Simulation summary

CdB4Sn (Pmmm)
functional: PBEsol
N(E) within ~0.2 eV of E_F: 0.249 states/eV per atom

TaSiAs (P4/nmm), (001) biaxial strain, ε = +1%
functional: PBEsol
N(E) within ~0.2 eV of E_F: 0.270 states/eV per atom
E_strained − E_unstrained: 3.455 meV per atom
mean in-plane stress (negative in compression): 3.458 GPa

MnTe (P63/mmc), (0001) biaxial strain, ε = -1%
functional: r2SCAN
remark: doubtful: the result may owe much to the strain of another method's geometry
N(E) within ~0.2 eV of E_F: 0.038 states/eV per atom
largest atomic spin magnetic moment: 4.086 μ_B
measured: MnTe (P63/mmc): ordered moment = 4.62 μB (for Mn, at 2 K, by neutron diffraction, on a single crystal)

WCoCuAl (P4mm)
functional: LDA
N(E) within ~0.2 eV of E_F: 0.585 states/eV per atom
average band velocity magnitude at E_F: 3.526 10⁵ m/s

HfTa3C2N2 (P3m1), ε_[0001] = -2.4%, uniaxial
functional: SCAN
N(E) within ~0.2 eV of E_F: 0.359 states/eV per atom

TiNb2Mo5 (Cm), (001) biaxial strain, ε = -0.8%
functional: r2SCAN
N(E) within ~0.2 eV of E_F: 0.643 states/eV per atom
E_strained − E_unstrained: 2.678 meV per atom
mean in-plane stress (negative in compression): -3.034 GPa

WNb (P21/m)
functional: PBEsol
N(E) within ~0.2 eV of E_F: 0.625 states/eV per atom
average band velocity magnitude at E_F: 6.488 10⁵ m/s
Drude plasma energy ħω_p averaged over directions: 7.773 eV
ρ × λ (directional average): 7.095 10⁻¹⁶ Ω m²

Ag2AuSn (Fm-3m)
functional: PBE
N(E) within ~0.2 eV of E_F: 0.295 states/eV per atom
average band velocity magnitude at E_F: 10.78 10⁵ m/s

Fe (Fm-3m)
functional: PBEsol
N(E) within ~0.2 eV of E_F: 1.602 states/eV per atom
average band velocity magnitude at E_F: 3.771 10⁵ m/s
VRH shear modulus G: 197.6 GPa
Hill-averaged Young's modulus: 493.4 GPa
total energy with respect to the body-centered cubic phase: 158.7 meV per atom
measured: Fe (bcc): Young's modulus = 205 GPa (polycrystal, randomly oriented grains); Fe (α, Im-3m): shear modulus = 82 GPa (293 K)

zinc blende Sn0.5Ge0.5
functional: LDA+SOC
remark: doubtful
N(E) within ~0.2 eV of E_F: 0.079 states/eV per atom

ordered W0.25Mo0.75N (P2/m), ε_[010] = +3%, uniaxial
functional: PBE
N(E) within ~0.2 eV of E_F: 0.442 states/eV per atom
E_strained − E_unstrained: 12.94 meV per atom
axial stress under uniaxial loading (tensile positive): 13.64 GPa

TiSnTe4 (P2/m), at the lattice parameters of TiPtTe4
functional: PBE
N(E) within ~0.2 eV of E_F: 0.520 states/eV per atom